InPd₂Hf [P4/mmm, tetragonal] | r2SCAN meta-GGA | average volume per atom 18 Å³ per atom
Pt₂SnS₂Se₄ [Cm, monoclinic] | rVV10 (remark: doubtful: the average over energy may be far from the value at the Fermi level itself, and can even change the other way) | N(E) within ~0.4 eV of E_F 0.157 states/eV per atom
BaCu2Se2 [Pnma], (001) surface, 5.3 Å film | HSE06 hybrid DFT | computed smallest direct gap 1.405 eV [measured: bulk BaCu2Se2 (Pnma): band gap = 1.63 eV (diffuse reflectance)]
NbLaBa₂O₆ [C2/m, monoclinic], substitutional gallium on the niobium site (Ga_Nb), 1/4 substitution | WC | computed largest eigenvalue gap in the neighborhood of the Fermi level 2.736 eV | computed highest occupied to lowest unoccupied eigenvalue gap 0.000 eV